{"compound": "MoCo2", "space_group": "Fd-3m", "system": "on the lattice of NbCo2", "method": "WC", "density of states within about 0.2 eV of the Fermi energy [states/eV per atom]": 1.686, "spin polarisation near the Fermi level [%]": -27.17, "maximum spin magnetic moment on a single atom [μ_B]": 0.736}
{"compound": "L21 Ni2MnIn", "method": "PBE", "density of states within about 0.2 eV of the Fermi energy [states/eV per atom]": 0.690, "avg. Fermi velocity vF [10⁵ m/s]": 4.574, "spin polarisation near the Fermi level [%]": -34.80, "maximum spin magnetic moment on a single atom [μ_B]": 3.582, "unscreened plasma energy averaged over polarisation directions [eV]": 6.080, "bulk resistivity × MFP, directional mean [10⁻¹⁶ Ω m²]": 7.863, "measured": "ordered moment = 3.7 μB (for Mn, 15 K, XMCD)"}
{"compound": "NbP", "space_group": "P-6m2", "system": "at the lattice parameters of MoP", "method": "PET-OMat-S (machine-learned potential)", "remark": "without LO-TO splitting", "highest optical phonon frequency at Γ [cm⁻¹]": 431, "measured": "unstrained NbP (I41md): highest zone-centre phonon = 391 cm⁻¹ (single crystal, Raman at room temperature)"}
{"compound": "ScB5N6", "space_group": "Cm", "method": "LDA", "remark": "doubtful: it includes the strain energy of another functional's geometry", "E_form [eV/atom]": -1.7}
{"compound": "W2MoO9", "space_group": "Cmmm", "method": "PBE", "average volume per atom [Å³/atom]": 15}
{"compound": "GaAl2As3", "space_group": "Imm2", "system": "at 6 gigapascals", "method": "PBEsol", "average volume per atom [Å³/atom]": 21}
{"compound": "Ta2NbCN2", "space_group": "P-6m2", "method": "PBEsol", "calculated density [g/cm^3]": 12.63, "average distance from each atom to its closest neighbor [angstrom]": 2.216, "a [angstrom]": 2.962, "cell length c [angstrom]": 8.563, "mean distance d_avg of the 6 nearest atoms from the Nb site [angstrom]": 2.213}
{"compound": "Li2TaSbO6", "space_group": "R-3", "method": "MACE-MPA-0+D3(BJ) (machine-learned potential)", "lowest zone-centre optic mode frequency (negative when imaginary) [cm⁻¹]": -130.1}
{"compound": "Sn2O", "space_group": "I41/amd", "method": "PBEsol", "density of states within about 0.2 eV of the Fermi energy [states/eV per atom]": 0.256}
{"compound": "NiClI", "system": "2D sheet, under an in-plane biaxial strain of +2.4%", "method": "HSE06", "remark": "doubtful", "maximum spin magnetic moment on a single atom [μ_B]": 1.544}
{"compound": "NaBe3FeF9", "space_group": "P-6c2", "method": "PBE+U", "E_form [eV/atom]": -3.3}
{"compound": "Pt2SeTe3", "space_group": "P1", "method": "PBEsol", "a [angstrom]": 3.977, "b-axis lattice constant [angstrom]": 6.437, "cell length c [angstrom]": 6.448, "calculated density [g/cm^3]": 10.18, "average distance from each atom to its closest neighbor [angstrom]": 2.625}